DFT results

Within GGA-PBEsol, Mg$_{7}$MnO$_{8}$ [P4/mmm, tetragonal] (-1% uniaxial strain along [110]) is found to have a largest atomic spin magnetic moment of 4.367 μB, a strain energy per atom of 0.953 meV/atom and a σ (uniaxial, tension positive) of -2.973 GPa.

IrNi$_{5}$ [Cmmm, orthorhombic] was studied in GGA-PBEsol, where its largest atomic spin magnetic moment equals 0.550 μB.

Experimentally, FeB (Pnma) has an ordered moment of 1.1 μB (for Fe, 4 K, magnetisation). FeB [Cmcm, orthorhombic] (spins parallel) was studied in LDA, where its largest atomic spin magnetic moment equals 1.069 μB.

KCdCrBr$_{6}$ [P312, trigonal] was studied in LDA, where its largest atomic spin magnetic moment equals 2.711 μB, its magnetocrystalline anisotropy energy (positive for an easy axis) equals 0.000 meV/atom, its K$_{u}$ equals 0.001 MJ/m³ and its m$_{L}$ (most magnetic element) equals 0.020 μB.

Cs2MnF5 [P4/mmm] was studied in GGA-PBEsol (remark: not the ground state), where its largest atomic spin magnetic moment equals 3.642 μB, its magnetocrystalline anisotropy energy (positive for an easy axis) equals 0.130 meV/atom, its K$_{u}$ equals 0.986 MJ/m³ and its m$_{L}$ (most magnetic element) equals -0.032 μB.

CaCuTiH$_{6}$ [F$\bar{4}$3m, cubic] was studied in AM05, where its largest atomic spin magnetic moment equals 0.831 μB.

Within GGA-PBEsol, MgCrF$_{5}$ [C2/c, monoclinic] (spins parallel) is found to have a largest atomic spin magnetic moment of 2.790 μB.

Within TM, Zn$_{4}$MnSe$_{4}$Te [I$\bar{4}$, tetragonal] (on the lattice of Cd4MnSe4Te) is found to have a largest atomic spin magnetic moment of 4.432 μB.

In the lab, Sr2IrO4 (tetragonal layered perovskite, I41/acd) shows an ordered moment of 0.208 μB (single crystal, for Ir, 4 K, single-crystal neutron diffraction). Sr$_{2}$IrO$_{4}$ [P4/mmm, tetragonal] was studied in GGA-PBEsol, where its largest atomic spin magnetic moment equals 1.508 μB.

Within HSE06, C12H20CoN2O12 [C2/m] (at 1.5 GPa) is found to have a largest atomic spin magnetic moment of 2.760 μB.

Within r2SCAN+rVV10, NiGeO$_{3}$ [R$\bar{3}$, rhombohedral] (R-3 order with 25% unlike pairs) is found to have a largest atomic spin magnetic moment of 1.685 μB.

C$_{14}$H$_{16}$Cu$_{2}$N$_{8}$S$_{4}$ [P$\bar{1}$, triclinic] (at 2 GPa) was studied in HLE16, where its largest atomic spin magnetic moment equals 0.329 μB.